Calculated properties

Al2Tl4MgCa2 (space group No. 2)
functional: PBEsol
cell volume per atom: 24.7 A^3/atom

In4Ni6AgAu (space group No. 156)
functional: MACE-MPA-0 (machine-learned potential)
cell volume per atom: 15.4 A^3/atom

Bi4Pt3La3 (space group No. 220), -1% biaxial strain in the (001) plane
functional: r2SCAN
N(E) within ~0.4 eV of E_F: 0.760 states/eV per atom
strain energy: 1.643 meV per atom
mean in-plane stress σ_∥ (positive = tensile): -1.019 GPa

Mn2TiS6 (space group No. 12)
functional: LDA
remark: doubtful: it includes the strain energy of another functional's geometry
E_form: -0.99 eV per atom

PbSn3Rh2 (space group No. 42)
functional: HSE06
Debye temperature from elastic constants: 263.9 K

Rh4Mo (space group No. 139)
functional: PET-MAD-S 1.6 (machine-learned potential)
E_form: -0.07 eV per atom

SiS2 (space group Pa-3)
functional: PET-MAD-S 1.6 (machine-learned potential)
remark: doubtful: it includes the strain energy of another functional's geometry
E_form: -0.22 eV per atom
measured: SiS2 (Ibam): formation enthalpy -250 kJ/mol (298 K, thermochemical tables)

AgCuAlInSe4 (space group I-4)
functional: PBEsol
bulk modulus K: 63 GPa